Computed values

wolframite-type manganese tungstate, r2SCAN+U relaxed structure / B3LYP / calculated minimum direct band gap: 3.63 eV
rhombohedral LiCa<sub>3</sub>OsO<sub>6</sub> (space group R-3c) / vdW-DF-cx / unit-cell edge length a: 9.203 Å / c lattice constant: 10.723 Å [experiment: a = 9.274, c = 10.78 Å (290 K, diffraction)]
monoclinic zirconium tetrachloride (ZrCl<sub>4</sub>) (space group P2/c) / B3LYP (remark: it relaxed far from the starting structure) / ΔH<sub>f</sub>: -2.1 eV per atom [experiment: formation enthalpy = -230 kcal/mol (298 K)]
orthorhombic thallium tetrathiophosphate (Tl<sub>3</sub>PS<sub>4</sub>) (space group Pnma) / HSE06, corrected for spin-orbit coupling / calculated minimum direct band gap: 2.82 eV [experiment: band gap = 2.2 eV (from P K emission and absorption edges, error 0.3 eV, X-ray emission and absorption)]